Cs2MoCl6 in I4/mmm by r2SCAN+rVV10 => formation enthalpy -1.8 eV per atom [measured: Cs2MoCl6 (Fm-3m): formation enthalpy = -1512 kJ/mol (single crystal, 298 K)]
MnTi2Te6 in P-3m1 by r2SCAN+rVV10 => formation enthalpy -0.7 eV per atom
Ru<sub>3</sub>ThNdSi<sub>3</sub> in P4/nmm by r²SCAN (remark: 4f moments left out) => net magnetic moment μ 0.0 μB/atom
Pd<sub>2</sub>RhCoFe<sub>4</sub> in I4/mmm by r²SCAN => theoretical density 9.38 g cm⁻³, energy relative to competing phases 108 meV/atom, E<sub>coh</sub> 4.71 eV per atom, density of states at the Fermi level 0.80 per eV per atom
Nb<sub>4</sub>O<sub>5</sub> in I4/mmm by r²SCAN => V/N 13 Å^3/atom [measured: Nb4O5 (P42/nmc): volume = 11.83 Å³/atom (diffraction)]
TiSi<sub>2</sub>O<sub>6</sub> in I4/mmm by GGA-PBE => V/N 23 Å^3/atom
Al<sub>3</sub>Fe<sub>4</sub>Mn<sub>3</sub>V<sub>2</sub> in P-3m1 by r²SCAN => maximum on-site magnetic moment 3.17 μ_B, saturation magnetisation μ_0M_s 0.00 T, modulus of the electron spin polarization P(E<sub>F</sub>) 0.0 %, energy of the lowest non-ferromagnetic order relative to the ferromagnetic state -188 meV per magnetic atom
Y3Co2B2N3 in I4/mmm by r²SCAN => theoretical density 6.26 g cm⁻³, E<sub>coh</sub> 6.17 eV per atom, density of states at the Fermi level 0.20 per eV per atom